Simulation summary

Compound	Case	experiment	Theory	Volume [Å³/atom]
B2 KH	biaxially strained by -2.4% in the (001) plane	unstrained KH (Fm-3m): volume 23.15 Å³/atom (diffraction)	LDA	16